First-principles data

r2SCAN meta-GGA gives a (100)-oriented ZrCo₂Si₂ surface (I4/mmm) (5.6 Å film) a density of states within about 0.2 eV of the Fermi level of 0.974 states/eV per atom.

DFT-LDA predicts that a (112̄0)-oriented Ga₄InAs₅ surface (R3m) (8.1 Å film) has a calculated smallest direct gap of 1.102 eV. When Ga0.8In0.2As (alloy, F-43m) is measured, the band gap is 1.13 eV (film, 300 K, direct, epitaxial single crystal on (100) GaAs, n = 1e17 to 1e18 cm-3, electroreflectance).

SevenNet-l3i5 (machine-learned potential) predicts that a neutral V_N center (next to 1 Al and 3 Ga) in AlGaN₂ (P3m1) (under +0.5% of biaxial strain in the (0001) plane, 36-atom cell, from the pure elements) has a defect formation energy of 4.59 eV.

r2SCAN meta-GGA predicts that the (100) surface of Nb2CN (Imm2) (6.0 Å film) has a density of states within about 0.2 eV of the Fermi level of 0.592 states/eV per atom.

DFT (PBE) predicts that a (010)-oriented TiZrSi₄ surface (Amm2) (5.4 Å film) has a density of states within about 0.2 eV of the Fermi level of 0.828 states/eV per atom.

DFT (PBEsol) predicts that a (110)-oriented Al₂AgNiRu surface (I4mm) (6.3 Å film) has a surface energy of 1.92 J/m2.

DFT (PBE) gives a (100)-oriented WTi surface (Cmmm) (9.4 Å film) a calculated band gap of 0.00 eV.

GLLB-SC gives WMo₃Se₂Te₆ (Pmm2) a hole mass (harmonic mean over directions) of 0.704 m_e.

DFT (PBE) predicts that a S_P center in WC-type MoP (12.5% S) has a lattice constant a of 3.246 Å, a lattice constant c of 3.183 Å, a mean distance from the doped site to its 6 nearest neighbours of 2.459 Å and a change in volume per atom of 0.056 %.

r2SCAN meta-GGA gives a neutral V_Cd center (3-fold site) in Cd₄RbAs₃ (R3̄m) (32-atom cell, from the pure elements) a defect formation energy of 2.09 eV.

DFT (PBE) gives WC-type ZrS (P-6m2) a volume of 17.9 Å³/atom. Measurements on ZrS (P4/nmm) find a volume of 19.88 Å³/atom (diffraction).

DFT-LDA predicts that InAgTi₂ (P4mm) has a volume of 17.0 Å³/atom.